DFT results

compound, symmetry, case, theory, remark, magnetic moment [μ_B/atom], experiment
MnSnBi, Fmmm, -1.5% biaxial strain in the (010) plane, r2SCAN, -, 1.12, -
gaspéite (NiCO₃), -, +1% biaxial strain in the (0001) plane, WC, -, 0.00, -
Ba₄RuCrO₈, P4/mmm, -, PBE+U, -, 0.00, -
MgMn2Te3, P-3m1, -, PBEsol, -, 0.00, -
NaV₂F₇, Cmmm, -, r2SCAN, -, 0.00, -
IrCo₂Ni, R3̄m, -, PBEsol, not the ground state, 1.17, -
ordered Mn₃Ga₀.₅Al₀.₅, Cmmm, "+2.4% biaxial strain in the (001) plane, other dimensions held", PBEsol, -, 0.42, -
VMoS₄, P6̄m2, -, r2SCAN, -, 0.16, -
CsVO₂, Cmce, -, PBE+U, -, 0.50, -
CuVOTe, P4/nmm, -1% biaxial strain in the (001) plane, PBE, -, 0.52, -
Mn, Im3̄m, -, revPBE, not the ground state, 0.88, -
Cs₂K₄Co₂O₅, P4₂/mnm, -, r2SCAN, -, 0.00, -
CoFe, Pmm2, -, PBEsol, -, 2.17, "CoFe (CsCl type (B2), Pm-3m): saturation moment per atom = 2.35 μB (atomically ordered)"
H12CuSnN2O6, P-1, +3% biaxial strain in the (100) plane, PBEsol+D3(BJ), -, 0.05, -
Mn2FeGe, Ama2, -3% uniaxial strain along [001], PBE, -, 1.22, -
Heusler Ni₂MnSb, -, -, PBE, -, 1.00, saturation moment per atom = 0.925 μB (low-temperature magnetization)
RuNbO₄, Cmmm, -, HSE06, -, 0.18, -
La2RuAlO6, I4/m, -, WC, -, 0.10, -
FeCo3, Cmmm, -, WC, -, 1.84, -
Ba2TiRuO6, P4/mmm, -, WC, -, 0.08, -
FePt₂Ni₄, R3̄m, -, PBEsol, -, 0.85, -
CdFeNi₄O₈, F4̄3m, -, r2SCAN, -, 0.00, -
L12 MnPd3, Pm-3m, -, PBE, -, 1.15, -
Zn2Mn3SbO8, P63mc, -, r2SCAN, -, 0.00, -